Simulation summary

[LDA] Bi5 Sb1 Te9, two-dimensional (2D) nanosheet, +1% equibiaxial in-plane strain: E_vac − E_CBM = 4.82 eV
[r2SCAN+D3(BJ)] CuAu-ordered Ga2PAs in P-4m2: mean atomic volume = 21.2 Å^3/atom
[PET-OMAD-S+D3(BJ) (machine-learned potential)] Al2 Ga1 Sb3 in P3m1, No. 156, +0.8% (10-10) biaxial strain: softest optical mode frequency at q = 0 (negative if unstable) = 42.67 cm-1
[LDA] Co1 In1 Ni1 in P3m1, No. 156, +1% (0001) biaxial strain: magnetic moment = 0.34 μB per atom
[PBE] wurtzite GaSb in P63mc: mean atomic volume = 30.0 Å^3/atom
[WC] C1 Ge3 Hf2 Si2 in Fmm2, No. 42 (remark: doubtful: it includes the strain energy of another functional's geometry): ΔHf = 0.15 eV/atom
[GFN1-xTB (tight binding)] Si5 Sn1 in Imm2, No. 44: mean atomic volume = 23.3 Å^3/atom
[r2SCAN] Nb1 W6 in Fmmm, No. 69: average DOS within approximately ±0.2 eV of the Fermi level = 0.374 states/eV per atom
[GFN1-xTB (tight binding)] LiMo3S6 in P-3m1, at 1.5 GPa: average DOS within approximately ±0.2 eV of the Fermi level = 0.649 states/eV per atom
[PBEsol] C1 N6 Ti7 in R-3m, No. 166, -1.2% axial strain in the [1-100] direction: mean atomic volume = 9.3 Å^3/atom
[PBEsol] Ge1 P2 Te4 in I-4m2, No. 119, at 3 gigapascals: average DOS within approximately ±0.2 eV of the Fermi level = 0.423 states/eV per atom
[PBE] Al5 Ta3 in Pmmm, No. 47, -1.2% (010) biaxial strain: mean atomic volume = 16.2 Å^3/atom
[GFN1-xTB (tight binding)] Mo6 S8 Sn1 in R-3, No. 148, -0.8% (10-10) biaxial strain: mean atomic volume = 18.6 Å^3/atom; vs experiment: unstrained Mo6 S8 Sn1 (R-3): volume = 18.43 Å³/atom (diffraction)
[PBE+D4] GaS (gallium monosulfide) in P63/mmc, No. 194, atoms initially in the NiAs-type arrangement: theoretical E_gap = 0.00 eV; vs experiment: GaS (beta polytype, hexagonal, P63/mmc): band gap = 2.59 eV (77 K)
[MACE-MPA-0 (machine-learned potential)] CdSiP2 in P-4m2, at 2 GPa: mean atomic volume = 21.6 Å^3/atom
[MACE-MPA-0 (machine-learned potential)] Ge2 Ni1 Pd1 in Pmn21, No. 31: Hill shear modulus = 44.27 GPa, Hill-averaged Young's modulus = 118.2 GPa
[WC] PdSe (palladium monoselenide) in P63/mmc, No. 194 (remark: without LO-TO splitting): highest-frequency Γ mode without LO–TO splitting = 190 cm-1
[PBEsol] GaNbO4 (gallium orthoniobate) in Cmmm, No. 65, at 15 gigapascals: lattice constant a = 6.353 Å, unit-cell parameter b = 6.464 Å, cell length c = 2.982 Å, theoretical density = 6.146 g/cm^3, average nearest-neighbor distance ⟨dNN⟩ = 1.941 Å, mean distance between the gallium site and the 6 closest atoms = 1.947 Å
[WC] Mg1 O2 Zn1 in P3m1, No. 156, -0.8% axial strain in the [0001] direction: theoretical E_gap = 1.63 eV; vs experiment: Mg0.5Zn0.5O (alloy): band gap = 4.5 eV (film)
[optB88-vdW] YAlO3 (yttrium monoaluminate) in R32, No. 155: effective mass of electrons = 0.48 m₀
[GFN1-xTB (tight binding)] As2 In4 P1 Sb1 in P-42m, No. 111 (remark: without LO-TO splitting): highest-frequency Γ mode without LO–TO splitting = 318 cm-1
[r2SCAN] Au1 Pb4 Pd1 in I422, No. 97: average DOS within approximately ±0.2 eV of the Fermi level = 0.424 states/eV per atom
[PBEsol] As2 Bi1 Cl2 Nb1 in P-6m2, No. 187: average DOS within approximately ±0.2 eV of the Fermi level = 0.538 states/eV per atom
[PBEsol] Ge1 N8 Si5 in Pm, No. 6, -3% (001) biaxial strain: theoretical E_gap = 4.04 eV
[LDA] MnSe in Pmc21, -3% uniaxial strain along [100]: lattice constant a = 3.829 Å, unit-cell parameter b = 6.691 Å, cell length c = 6.662 Å, theoretical density = 5.211 g/cm^3, average nearest-neighbor distance ⟨dNN⟩ = 2.393 Å, minimum distance from Se to its nearest neighbors = 2.393 Å; vs experiment: unstrained MnSe (cubic, Fm-3m): density = 5.59 g/cm³ (288 K)
[r2SCAN+rVV10] Al2 B4 N5 P1 in Cm, No. 8, at 1 gigapascals: mean atomic volume = 11.7 Å^3/atom
[PET-OMat-S (machine-learned potential)] Al5 As4 In1 P2 in Pmm2, No. 25: Debye temperature from elastic constants = 379.8 K
[PBEsol] Al4 As3 P1 in P-4m2, No. 115: bulk modulus B = 76 GPa
[PBEsol] Al1 Au1 Mn2 in Pmmm, No. 47, +1.5% (001) biaxial strain, out-of-plane dimension fixed: magnetic moment = 1.55 μB per atom
[LDA] InAl2Sb2As in P3m1: theoretical E_gap = 0.25 eV
[r2SCAN+rVV10] Pt1 S2 Se2 Sn1 in C2/m, No. 12 (remark: doubtful): effective mass of electrons = 0.44 m₀
[r2SCAN] C2 Si1 V1 in P3m1, No. 156, ferromagnetic: magnetic moment = 0.24 μB per atom